Simulation summary

cubic Sr2ScNbO6 [Fm-3m], on the lattice of Ba2ScNbO6 by MACE-MPA-0 (machine-learned potential) => lowest optical phonon at the zone centre (negative if imaginary) -130.9 cm⁻¹
BaAl2SiSe6 [P1], -1.2% biaxial strain in the (010) plane by PBEsol => calculated band gap 2.1 eV
hexagonal NaSrCO3F [P-6m2] by r2SCAN => calculated smallest direct gap 4.159 eV
triclinic Sc4Al3InO12 [P-1] by r2SCAN (remark: doubtful: the cell and its end members may not have kept one structure) => energy of mixing from ScAlO3 and ScInO3 in the Pnma structure 30.17 meV/atom
LuGe2NbO8 [I-4] by r2SCAN (remark: doubtful) => hole mass (harmonic mean over directions) 1.601 m_e
monoclinic SnGe2SiO8 [C2/m] by PET-OMAD-S (machine-learned potential) => bulk modulus 225 GPa
hexagonal YNiAs [P63/mmc] by MACE-MPA-0 (machine-learned potential) => volume 18 Å³ per atom
trigonal In2AlNAs2 [P3m1], on the lattice of In2AlNSb2 by PBEsol => density of states within about 0.2 eV of the Fermi level 0.150 states/eV per atom
hexagonal AlSe [P63/mmc] by r2SCAN+D3(BJ) => formation energy -0.3 eV per atom
monoclinic WRe2S5Te [Cm] by SCAN+rVV10 => formation energy -0.4 eV per atom
trigonal Ta2RuV2N5 [P3m1] by PET-OMAD-S (machine-learned potential) => formation energy -0.9 eV per atom
tetragonal Ta5Pd2 [I4/mmm] by HISS => calculated band gap 0.0 eV
tetragonal MgLuY [I4mm] by BEEF-vdW => volume 28 Å³ per atom
ScWN3 [P21/m] by PBEsol => formation energy -1.0 eV per atom
cubic BaFeO3, at 6 GPa by PBEsol+U => net magnetic moment 0.8 μB per atom [observed: BaFeO3 (cubic perovskite, Pm-3m) at ambient pressure: saturation moment per atom = 0.7 μB (powder, in a saturating field, magnetisation)]
CuHg2TlTe4 [Cm] by HSE06 => formation energy -0.2 eV per atom
orthorhombic LaInOTe2 [Aem2] by PBEsol => formation energy -1.6 eV per atom
trigonal Ba2SrTe3 [P-3m1] by r2SCAN => lattice constant a 4.909 Å, lattice constant c 12.04 Å, density 4.926 g/cm³, mean distance to the nearest neighbour 3.454 Å
rhombohedral Cd4Zn3S6Se [R3m] by r2SCAN => formation energy -0.8 eV per atom
trigonal InGaBP3 [P3m1], -1% uniaxial strain along [0001] by PBEsol => energy relative to the unstrained cell 1.170 meV/atom, uniaxial stress, positive in tension -1.953 GPa
rhombohedral MgTaI4 [R-3m] by r2SCAN+rVV10 (remark: doubtful: a missing or small moment may come from starting with too little spin, or none) => density of states within about 0.2 eV of the Fermi level 0.368 states/eV per atom
Cd6TiO8 [Fm-3m] by r2SCAN+D3(BJ) => volume 13 Å³ per atom
monoclinic Lu2BiAsO8 [C2] by r2SCAN+rVV10 => formation energy -2.4 eV per atom
rhombohedral CdZn4S2Te3 [R3m], +1.6% biaxial strain in the (10-10) plane, other dimensions held by PBEsol => calculated smallest direct gap 0.279 eV
NbSi3C3Sn [Pm] by PET-OMAD-S (machine-learned potential) => lowest optical phonon at the zone centre (negative if imaginary) 131.9 cm⁻¹
trigonal AcHgO6I [P312], +3% biaxial strain in the (10-10) plane, other dimensions held by PBEsol (remark: doubtful) => mean electronic relative permittivity 4.273, long-wavelength refractive index (mean over directions) 2.067
In5P4Sb [I-4] by PBEsol => volume 27 Å³ per atom
iridarsenite (IrAs2) [P21/c] by PBEsol (remark: without LO-TO splitting) => highest zone-center phonon frequency 318 cm⁻¹
B2 CdO by TPSS (remark: doubtful: it includes the strain energy of another functional's geometry) => energy relative to the wurtzite structure 286.0 meV/atom
tetragonal MoFe2Ni [P4/mmm], at 2.5 GPa by r2SCAN (remark: doubtful) => volume 12 Å³ per atom
CaYPd4Zn2 [P-6m2] by PBEsol => lowest optical phonon at the zone centre (negative if imaginary) 59.16 cm⁻¹, resistivity from phonons at 300 K (in the basal plane) 9.996 μΩ cm, resistivity from phonons at 300 K (along c) 21.07 μΩ cm, electron-phonon coupling constant λ 0.232, electrons' mean free path at 300 K 11.74 nm
orthorhombic Ti2Zn3Ga [Pmm2] by PBEsol (remark: without LO-TO splitting) => highest zone-center phonon frequency 284 cm⁻¹